Crystal, Symmetry, System, Method, Remark, Result, observed
YSc2GaN4, "R-3m, no. 166", keeping the YSc2InN4 lattice, MACE-MPA-0 (machine-learned potential), -, elastic stiffness coefficient c44 53.56 GPa; polycrystalline Poisson's ratio ν (Hill average) 0.314; polycrystalline longitudinal sound velocity 6.469 km s⁻¹; isotropic aggregate VS 3.372 km s⁻¹; θD from the mean sound velocity 480.9 K, -
MgZnSSe, R3m, -, PET-OMAD-S (machine-learned potential), -, elastic stiffness coefficient c44 34.85 GPa, -
Hg2Mn4Se5Te, "P3m1, no. 156", -, SevenNet-l3i5 (machine-learned potential), -, elastic stiffness coefficient c44 10.42 GPa; polycrystalline Poisson's ratio ν (Hill average) 0.399; polycrystalline longitudinal sound velocity 3.169 km s⁻¹; isotropic aggregate VS 1.298 km s⁻¹; θD from the mean sound velocity 143.2 K, -
TaNb2AsO10, "P-4, no. 81", -, PET-OMat-S+D3(BJ) (machine-learned potential), -, elastic stiffness coefficient c44 40.42 GPa, -
wurtzite GaSb, "P6_3mc, no. 186", -, DFT (PBE), doubtful, elastic stiffness coefficient c44 23.61 GPa; polycrystalline Poisson's ratio ν (Hill average) 0.243; empirical-model Hv 4.203 GPa; polycrystalline longitudinal sound velocity 3.932 km s⁻¹; isotropic aggregate VS 2.292 km s⁻¹; θD from the mean sound velocity 243.6 K, "GaSb (F-43m): Poisson's ratio = 0.248 (isotropic average of measured elastic constants), longitudinal speed of sound = 4.26 km/s (298 K), transverse speed of sound = 2.52 km/s; GaSb (sphalerite, F-43m): Knoop hardness = 4.48 GPa (varies by 0.27 GPa with indenter orientation); GaSb (zincblende, F-43m): Debye temperature = 274 K (200 K, calorimetric)"
Nb2TaCN2, "P3m1, no. 156", -, MACE-MPA-0 (machine-learned potential), -, elastic stiffness coefficient c44 81.55 GPa; polycrystalline Poisson's ratio ν (Hill average) 0.333; polycrystalline longitudinal sound velocity 7.108 km s⁻¹; isotropic aggregate VS 3.557 km s⁻¹; θD from the mean sound velocity 531.3 K, -
ScInGa2O6, "R3, no. 146", "R3 ordering, 50% unlike pairs", MACE-MPA-0 (machine-learned potential), -, elastic stiffness coefficient c44 65.75 GPa; largest normal-mode wavenumber at the simulation cell's Brillouin-zone center 650.1 cm-1; total energy with respect to the R3 configuration with 54% unlike-atom pairs -2.190 meV per atom; polycrystalline Poisson's ratio ν (Hill average) 0.327; polycrystalline longitudinal sound velocity 6.809 km s⁻¹; isotropic aggregate VS 3.452 km s⁻¹, -
ordered Mg0.75Zn0.25O, "R-3m, no. 166", -, rigid-ion Morse (force field), -, elastic stiffness coefficient c44 100.4 GPa, -
L12 TiZn3, -, -, DFT-LDA, -, elastic stiffness coefficient c44 101.5 GPa; polycrystalline Poisson's ratio ν (Hill average) 0.300; polycrystalline longitudinal sound velocity 5.292 km s⁻¹; isotropic aggregate VS 2.827 km s⁻¹; θD from the mean sound velocity 394.6 K, -
Ru3Pt, "Pm-3m, no. 221", keeping the Fe3Pt lattice, DFT (PBEsol), -, elastic stiffness coefficient c44 371.6 GPa; polycrystalline Poisson's ratio ν (Hill average) 0.274; polycrystalline longitudinal sound velocity 7.475 km s⁻¹; isotropic aggregate VS 4.172 km s⁻¹; θD from the mean sound velocity 598.5 K, -
Al2PN, "P-4m2, no. 115", -, PET-OMAD-S (machine-learned potential), -, elastic stiffness coefficient c44 79.90 GPa, -
body-centered tetragonal In, -, -, DFT (r2SCAN), -, elastic stiffness coefficient c44 2.88 GPa, "C44 = 6.51 GPa (tetragonal, single crystal, 300 K, adiabatic)"
Si4Ge5C, "R3m, no. 160", -, PET-MAD-S 1.6 (machine-learned potential), -, elastic stiffness coefficient c44 49.38 GPa, -
Pb6SnSe7, "R-3, no. 148", -, SevenNet-0 (machine-learned potential), -, elastic stiffness coefficient c44 31.04 GPa; polycrystalline Poisson's ratio ν (Hill average) 0.309; polycrystalline longitudinal sound velocity 2.936 km s⁻¹; isotropic aggregate VS 1.543 km s⁻¹; θD from the mean sound velocity 165.7 K, -
RhCu, "P-6m2, no. 187", -, SevenNet-l3i5 (machine-learned potential), -, elastic stiffness coefficient c44 46.48 GPa; polycrystalline Poisson's ratio ν (Hill average) 0.360; polycrystalline longitudinal sound velocity 5.183 km s⁻¹; isotropic aggregate VS 2.423 km s⁻¹; θD from the mean sound velocity 342.8 K, -
rhombohedral Bi2Se3, -, -, GFN1-xTB (tight binding), -, elastic stiffness coefficient c44 15.24 GPa; polycrystalline Poisson's ratio ν (Hill average) 0.329, -